Simulation summary

## MnFe2Pd4Ni5 in P4mm
PET-OMat-S (machine-learned potential) results
V/N: 12.8 Å³/atom

## D022 TaAl₃
GGA-PBEsol results
V/N: 15.6 Å³/atom
lab value: volume 15.75 Å³/atom (293 K, diffraction)

## orthorhombic Ti₂TaRu₃ in Cmmm
GGA-PBEsol results
longest center-to-vertex distance in the Ru coordination polyhedron: 2.682 Å

## rhombohedral InGaMgO₄ in R3m
GGA-PBE results
remark: without LO-TO splitting
highest phonon wavenumber at q = 0 (without LO–TO splitting): 624 cm-1

## Hf₂ZrSnSe₈, freestanding sheet, -1% in-plane biaxial strain
GGA-PBEsol results
strain energy: 2.153 meV atom⁻¹
average in-plane stress (tensile positive): -0.826 N/m

## monoclinic FeCoB₂ in P2₁/m, +2.4% (010) biaxial strain, out-of-plane dimension fixed
GGA-PBEsol results
magnetization M: 0.00 Bohr magnetons per atom

## Hf2ZrGeSi2N8 in C2, -1% uniaxial strain along [010]
vdW-DF-cx results
theoretical smallest direct gap: 1.757 eV

## Ta3WSi8 in Immm
MACE-MPA-0 (machine-learned potential) results
B0: 215 GPa

## rhombohedral ScInGa₂O₆ in R3
revPBE results
theoretical smallest direct gap: 2.857 eV

## Mg2Zn2SeTe3 in R3m
PET-OMAD-S (machine-learned potential) results
stiffness matrix element C44: 12.42 GPa
polycrystalline Poisson's ratio ν (Hill average): 0.342
longitudinal wave velocity of the polycrystalline aggregate: 3.716 km s⁻¹
polycrystalline shear wave velocity: 1.822 km s⁻¹
elastic-constant Debye temperature TD: 198.7 K

## rhombohedral Cs₄HgNi₃F₁₂ in R3̄m
GGA-PBEsol results
largest single-site spin moment (m_max): 1.662 μB

## Rh2Pt in R32
MACE-MPA-0 (machine-learned potential) results
B0: 232 GPa
lab value: Rh0.66Pt0.33 (fcc solid solution, Fm-3m): bulk modulus 259 GPa (300 K, synchrotron XRD in diamond anvil cell)

## RbTlBi2O4 in C2, +1% uniaxial strain along [100]
PBE+D3(BJ) results
remark: doubtful: the k-points may have missed a band edge, or a crossing of bands
electron effective mass: 0.61 m_0

## hexagonal LaY in P6̄m2, P = 4 GPa
GGA-PBE results
D(E) averaged from about 0.2 eV below to about 0.2 eV above EF: 1.660 states/eV per atom

## pyrargyrite Ag₃SbS₃, P = 2 GPa
r2SCAN meta-GGA results
V/N: 21.5 Å³/atom
lab value: Ag3SbS3 (R3c) at ambient pressure: volume 21.91 Å³/atom (diffraction)

## rhombohedral ordered Sn₀.₂Si₀.₃Ge₀.₅ in R3m, applied [010]–[001] shear of +4.5%
GFN1-xTB (tight binding) results
strain energy: 4.320 meV atom⁻¹
stress in shear: 1.225 GPa

## orthorhombic HgZn₂Se₃ in Immm
GGA-PBEsol results
length of lattice vector a: 3.811 Å
unit cell dimension b: 5.403 Å
lattice constant c: 11.61 Å
crystal density: 7.897 g/cm³
mean nearest-neighbor separation: 2.625 Å
smallest first-neighbour distance of selenium: 2.586 Å

## rhombohedral CoAg₂Cu in R3m, under uniaxial strain of -3% in the [0001] direction
GGA-PBE results
magnetization M: 0.41 Bohr magnetons per atom

## rhombohedral CdNiFe₄O₈ in R3m, at the lattice parameters of MgNiFe₄O₈
LAK results
theoretical band gap: 0.81 eV

## Zn2TeS in P-4m2
PBE0 results
theoretical band gap: 2.50 eV
lab value: ZnS0.5Te0.5 (alloy): band gap 2.36 eV

## fcc Nb
GGA-PBE results
crystal density: 8.255 g/cm³
mean nearest-neighbor separation: 2.979 Å
length of lattice vector a: 4.212 Å
smallest separation between any niobium atom and another atom: 2.979 Å
lab value: Nb (cubic, Im-3m): density 8.57 g/cm³ (298 K)

## trigonal ordered Sc₀.₅In₀.₅N in P3̄m1
GGA-PBE results
minimum optical phonon frequency ω_min at the Γ point (imaginary modes negative): 73.21 cm-1

## trigonal Ti₂ZrS₆ in P3̄m1
PBE+D3(BJ) results
V/N: 19.3 Å³/atom

## B2 HfRu in Pm3̄m
RPBE results
V/N: 17.4 Å³/atom
lab value: volume 16.77 Å³/atom (diffraction)